Calculated properties

GGA-PBEsol predicts that half-Heusler MgCuSb (+1.5% biaxial strain in the (001) plane) has an average volume per atom of 19.9 A^3/atom. When unstrained MgCuSb (F-43m) is measured, the volume is 19.55 Å³/atom (diffraction).

MACE-MPA-0 (machine-learned potential) gives Ga2NAs (P-4m2) (remark: doubtful: it relaxed to a cell whose proportions differ from the given one's by over 8%) an average volume per atom of 17.1 A^3/atom.

MACE-MPA-0 (machine-learned potential) predicts that AgAl₃ (#123) has an average volume per atom of 16.7 A^3/atom.

GGA-PBEsol predicts that Zn₂SSe (#123) has an average volume per atom of 17.3 A^3/atom.

GGA-PBEsol gives TiBi₂AlO₆ (#148) (-1.2% biaxial strain in the (0001) plane) an average volume per atom of 11.3 A^3/atom.

PET-MAD-S 1.6+D3(BJ) (machine-learned potential) predicts that tetragonal ZrO₂ has an average volume per atom of 11.2 A^3/atom. In experiments on ZrO2 (P42/nmc), the volume is 11.13 Å³/atom (diffraction).

GGA-PBEsol predicts that Mn₂SSe (#156) (remark: not the ground state) has an average volume per atom of 22.9 A^3/atom.

DFT-LDA gives HfZrTiN₃ (#156) (+0.8% biaxial strain in the (0001) plane) an average volume per atom of 10.8 A^3/atom.

GGA-PBE gives Ag₂As₂S₃Te₃ (#8) (+1% biaxial strain in the (001) plane) an average volume per atom of 31.1 A^3/atom.

PET-OMat-S (machine-learned potential) gives Ti₆Ni₇Ga₁₆ (#225) (at 1.5 GPa) an average volume per atom of 14.2 A^3/atom.

optB88-vdW predicts that NbS2 (P-3m1) (+3% biaxial strain in the (0001) plane) has an average volume per atom of 20.6 A^3/atom.

GGA-PBEsol gives InGaN₂ (#156) (-1.5% uniaxial strain along [11-20]) an average volume per atom of 13.3 A^3/atom.

GGA-PBE predicts that Mn₄CoB₂Si (#140) has an average volume per atom of 10.1 A^3/atom.

GGA-PBE gives NiCu₃ (#139) an average volume per atom of 11.7 A^3/atom.

MACE-MPA-0 (machine-learned potential) gives Ca₂Ir₂O₅ (#123) an average volume per atom of 13.3 A^3/atom.

GGA-PBE predicts that GdFeO3-type LaVO₃ (+0.5% biaxial strain in the (001) plane) has an average volume per atom of 12.3 A^3/atom. Experimentally, unstrained LaVO3 (Pnma) has a volume of 12.08 Å³/atom (diffraction).

PBE+D3(BJ) gives Al4Se3S (P3m1) (-1.5% biaxial strain in the (0001) plane) an average volume per atom of 23.2 A^3/atom.

PET-OMAD-S (machine-learned potential) predicts that Ta₅NbN₆ (#25) has an average volume per atom of 10.6 A^3/atom.

EAM (force field) predicts that fluorite-type Al₂Cu has an average volume per atom of 15.2 A^3/atom. When Al2Cu (I4/mcm) is measured, the volume is 14.96 Å³/atom (diffraction).

r²SCAN predicts that Cu₃GaN (#221) (at 10 GPa) has an average volume per atom of 11.5 A^3/atom.

GGA-PBE predicts that Al₂NP (#160) (-1.5% biaxial strain in the (0001) plane) has an average volume per atom of 15.0 A^3/atom.

RPBE predicts that Nb₄IrCu₃ (#123) has an average volume per atom of 15.7 A^3/atom.

DFT-LDA predicts that MoV4C5 (R-3m) (at 8 GPa) has an average volume per atom of 8.7 A^3/atom.

PW91 gives InAlO₃ (#161) an average volume per atom of 10.6 A^3/atom.